(100) tetragonal GaIn2P3 surface [I-4m2], 8.1 Å thick / DFT (PBE) / ionization potential: 5.1 eV
rock-salt tantalum monocarbide [Fm-3m], neutral C self-interstitial, 32 atoms/cell / DFT (PBE) / density of states within about 0.4 eV of the Fermi level: 0.287 states/eV per atom
α-cristobalite SiO2 [P41212] / MACE-MPA-0 (machine-learned potential) / shear modulus (Hill average): 40.33 GPa / Young's modulus (Hill average): 68.23 GPa / elastic constant C11: 55.40 GPa / elastic constant C12: 7.15 GPa / elastic constant C13: -4.13 GPa / elastic constant C33: 49.56 GPa [experiment: shear modulus = 39.1 GPa (α-cristobalite, 298 K, Voigt-Reuss-Hill average), Young's modulus = 65.2 GPa (Hill average of Brillouin-scattering elastic constants), C11 = 59.4 GPa (single crystal, Brillouin scattering), C12 = 3.8 GPa (Brillouin scattering), C13 = -4.4 GPa (Brillouin scattering), C33 = 42.4 GPa (Brillouin scattering)]
(100) tetragonal Li3Cl2I surface [I4/mmm], 7.8 Å thick / DFT-LDA / ionization potential: 5.3 eV
triclinic AlGa4InP6 [P1], neutral vacancy on the Ga sublattice (site 3 of 4), 24 atoms/cell / DFT (PBEsol) (remark: doubtful) / net spin moment of the cell: 0.211 μB / largest spin moment on one atom: 0.035 μB
Sb2S3 [R-3m], neutral S vacancy (6-fold site), 35-atom cell / PBE+D3(BJ) / mean outward shift of the defect site's first shell of neighbours: -0.240 Å / largest shift of a host atom: 0.316 Å
KCrS2 [R-3m], (11-20) surface, 3.6 Å film / DFT-LDA / largest spin moment on one atom: 3.190 μB
monoclinic ReMoW2S8 [Pm] / rev-vdW-DF2 (remark: doubtful) / density of states within about 0.4 eV of the Fermi level: 0.346 states/eV per atom
(100) tetragonal In3As2Sb surface [I-4m2], 8.9 Å thick / DFT (PBEsol) / surface energy: 0.5 J/m2
Mn2CoAl [F-43m] / DFT (PBE) (remark: doubtful: the moment doesn't fit the electron count, so bands are partly filled on this k-mesh) / theoretical gap between filled and empty levels: 0.000 eV
SiGe [P-3m1], (11-20) surface, 11.9 Å film, hydrogen-capped / DFT (PBE) / electron affinity: 3.5 eV
triclinic CSi4 [P1] / DFT (PBE) / density: 2.618 g/cm³ / mean distance to the nearest neighbour: 2.049 Å / mean distance from C to its 4 nearest neighbours: 1.977 Å